First-principles data

Within DFT (PBE), MgIrP₂ in R3m (at p = 1 GPa) is found to have a change in cell volume of -1.135 %. Within PBE0, BaTi₂O₅ in C2 (ε_biax = -2.4% in the (100) plane) is found to have a computed band-gap energy of 4.21 eV. In experiments on BaTi2O5 (C2), the optical gap is 3.4 eV (roughly, at an unstated temperature, from the optical absorption edge, on a single crystal). ordered Ta₀.₂₅Nb₀.₇₅S₂ in P2/m was studied in SevenNet-0 (machine-learned potential), where its atomic volume equals 20.9 Å³ per atom. Within hybrid DFT (HSE06), a 2D form of BiScSTe₂ (biaxial strain ε_∥ = +1%) (remark: doubtful) is found to have an electron affinity χ of 4.99 eV. Within DFT (PBE), Sc₂In₂AlGaN₆ in Pm is found to have a minimum distance from Sc to its nearest neighbors of 2.181 Å and a longest Sc bond length in the first coordination shell of 2.360 Å. Within DFT (PBEsol), Al₂Cu in P3̄m1 (ε_biax = +4.5% in the (112̄0) plane) (remark: without LO-TO splitting) is found to have a highest phonon wavenumber at q = 0 (without LO–TO splitting) of 294 cm^-1. KAgBrI in R3m (at p = 1.5 GPa) was studied in DFT (PBEsol), where its atomic volume equals 29.5 Å³ per atom. Within DFT (PBEsol), AlTaO₄ in Pbcn (uniaxial strain ∥ [010]: +2%) is found to have a lattice parameter along the a axis of 4.445 Å, a lattice parameter b of 11.52 Å, a lattice constant c of 4.744 Å, a ρ_calc of 7.433 g/cm3, a nearest-neighbor distance averaged over all atoms of 1.893 Å and a minimum distance from Ta to its nearest neighbors of 1.924 Å. Experimentally, AlTaO4 (Pbcn) has a = 4.473, b = 11.308, c = 4.775 Å (diffraction, on the paper's own axes). Experimentally, unstrained AlTaO4 (alumotantite, Pbcn) has a density of 7.47 g/cm³. Within DFT (PBEsol), Ge3Si in C2/m (+1.6% biaxial strain in the (100) plane) is found to have an atomic volume of 22.7 Å³ per atom. ThTc₂Si₂ in I4/mmm (ε_biax = +0.8% in the (001) plane) was studied in SevenNet-l3i5 (machine-learned potential) (remark: without LO-TO splitting), where its highest phonon wavenumber at q = 0 (without LO–TO splitting) equals 338 cm^-1. Within DFT (PBEsol), WGe₃O₈ in C2 is found to have a ΔH_f of -1.53 eV per atom. In2AlGaO6 in Cm was studied in HSE06@PBE, where its computed band-gap energy equals 3.32 eV.